CaMg2As2 (P-3m1): calculated and measured properties

Volume. In the lab it is 23.26 Å³/atom (diffraction). Calculations give 23.38 Å³/atom with HSE, 22.95 Å³/atom with GGA-PBEsol, 23.76 Å³/atom with PET-OMat-S (machine-learned potential), 23.29 Å³/atom with r²SCAN, 23.72 Å³/atom with GGA-PBE, 23.76 Å³/atom with optPBE-vdW, 23.06 Å³/atom with r²SCAN+D4, 22.4 Å³/atom with LDA, 22.71 Å³/atom with MACE-MPA-0+D3(BJ) (machine-learned potential), 21.97 Å³/atom with PBEsol+D3(BJ), 24.82 Å³/atom with RPBE, 23.26 Å³/atom with SCAN, 22.89 Å³/atom with PET-OMAD-S (machine-learned potential) and 22.88 Å³/atom with r²SCAN+D3(BJ).

Density. Measurements give 3.4 g/cm³ (Al2CaSi2 type, X-ray density). Calculations give 3.452 g/cm³ with GGA-PBEsol, 3.4 g/cm³ with r²SCAN, 3.39 g/cm³ with HSE, 3.34 g/cm³ with GGA-PBE, 3.59 g/cm³ with HSE06+D3 and 3.43 g/cm³ with r²SCAN+rVV10.

Lattice constant a. Experiment gives 4.34 Å (diffraction). Calculations give 4.378 Å with GGA-PBE, 4.345 Å with r²SCAN and 4.338 Å with GGA-PBEsol.

Lattice constant c. Experiment gives 7.13 Å (Al2CaSi2 type, X-ray diffraction). Calculations give 7.041 Å with GGA-PBEsol, 7.146 Å with GGA-PBE and 7.122 Å with r²SCAN.